Computed values

1. AlGa$_{2}$N$_{2}$As (space group P3m1): OFR2 formation energy -0.46 eV/atom
2. Ti2HfZn (space group I4/mmm): PBEsol bulk modulus B 115 GPa
3. Mg$_{4}$BaGeSi$_{2}$ (space group P4/mmm): PET-OMat-S (machine-learned potential) cell volume per atom 23.3 A^3/atom
4. Ga2AlB2N5 (space group Cm): PBEsol CBM effective mass 0.40 m_e
5. V$_{2}$TaSiC$_{4}$ (space group P3m1), +1% (10-10) biaxial strain: PET-OMat-S (machine-learned potential) cell volume per atom 12.1 A^3/atom
6. FeV$_{3}$Nb$_{2}$ (space group R-3m), +3% (0001) biaxial strain: r2SCAN cell volume per atom 14.8 A^3/atom
7. AlAuZr (space group P6$_{3}$/mmc), -1.5% axial strain in the [11-20] direction: r2SCAN cell volume per atom 18.3 A^3/atom
8. tin dichloride (space group C2/m), +2.4% (100) biaxial strain: LDA cell volume per atom 24.9 A^3/atom; vs experimental value: unstrained SnCl2 (Pnma): volume 26.49 Å³/atom (diffraction)
9. tetragonal AISe: HSE06 length of lattice vector a 6.169 Å, cell parameter along the c axis 11.89 Å, mass per unit volume 5.587 g/cc, mean nearest-neighbor separation 2.622 Å, shortest Se–X distance (X in the first shell) 2.605 Å, longest Se bond length in the first coordination shell 2.675 Å; vs experimental value: a = 6.09 Å (chalcopyrite, 300 K), density 5.8 g/cm³ (chalcopyrite)
10. KSe$_{4}$S$_{4}$ (space group I-4): r2SCAN+D4 cell volume per atom 30.7 A^3/atom
11. Zn$_{2}$Hg$_{2}$Se$_{3}$Te (space group P-4m2): LDA bulk modulus B 60 GPa
12. BiGa$_{2}$Sb (space group P-4m2): WC (remark: doubtful: it includes the strain energy of another functional's geometry) excess enthalpy over a mechanical mixture of F-43m GaSb and F-43m GaBi 7.097 meV/atom
13. SnZrS$_{2}$Se$_{2}$ (space group Cm): rVV10 density of states N(E) averaged over approximately E$_{F}$ ± 0.2 eV 0.234 states/eV per atom, Hill-averaged shear modulus G$_{H}$ 14.03 GPa, Young's modulus (Voigt–Reuss–Hill average) 35.68 GPa, Poisson's ratio (Hill) 0.272
14. B$_{6}$NP$_{5}$ (space group P3m1): PBEsol shear sound speed (polycrystalline) 6.769 km/s, Debye characteristic temperature from elastic data 1011 K
15. IrNi2ZnB (space group P4/mmm): HSEsol density of states N(E) averaged over approximately E$_{F}$ ± 0.2 eV 0.118 states/eV per atom
16. ordered GaP$_{0.4}$Sb$_{0.6}$ (space group I-4m2): PET-MAD-S 1.6 (machine-learned potential) Hill-averaged shear modulus G$_{H}$ 36.58 GPa, Young's modulus (Voigt–Reuss–Hill average) 90.79 GPa, elastic stiffness c11 112.9 GPa, elastic stiffness c12 20.79 GPa, elastic stiffness c13 41.46 GPa, elastic stiffness c33 92.30 GPa